Simulation summary

Task: estimate the r2SCAN result for In2Al2N3As (C2).
Answer: density 5.468 g/cc, average nearest-neighbor distance 2.039 Å, unit-cell edge length a 10.57 Å, lattice parameter b 5.023 Å, cell parameter along the c axis 5.073 Å and β (conventional cell) 115.4 °

Q: What does BLYP give for AlGeO3 (P-31m) (at 2.5 GPa)?
A: The calculated lowest direct band-gap energy E_dir is 3.557 eV.

Q: What does PBEsol give for Nb4MoN5 (Amm2) (remark: without LO-TO splitting)?
A: The maximum zone-center phonon frequency (no LO-TO splitting) is 584 cm⁻¹.

Q: What does MACE-MPA-0 (machine-learned potential) give for zinc blende mercuric sulfide?
A: The V/N is 27.1 Å³/atom.
When it is measured, the volume is 25.05 Å³/atom (diffraction).

Q: What does HSE06 give for In2AlGaTe4 (Cm)?
A: The Te–neighbour distance averaged over the 2 closest atoms is 2.636 Å.

Task: estimate the PBEsol+D3(BJ) result for Mg4STe3 (Cm) (+2% biaxial strain in the (001) plane).
Answer: calculated bandgap 1.79 eV

Task: estimate the PBEsol result for monoclinic SrOF (C2/m).
Answer: static dielectric constant κ 8.0

Task: estimate the HSE06 result for orthorhombic SrCuO2 (at 7.5 GPa).
Answer: V/N 13.3 Å³/atom

Q: What does PBE0 give for Cu2CdSiSSe3 (Cm)?
A: The calculated bandgap is 2.36 eV.

Task: estimate the optB88-vdW result for rhombohedral Li2CdGeBr6 (R3) (remark: doubtful).
Answer: average electron effective mass 1.14 mₑ

Task: estimate the optB86b-vdW result for tetragonal Mg2Zn3Se5 (I-4m2).
Answer: average electron effective mass 0.13 mₑ

Task: estimate the DSH result for rhombohedral In3ScO6 (R-3).
Answer: calculated bandgap 4.50 eV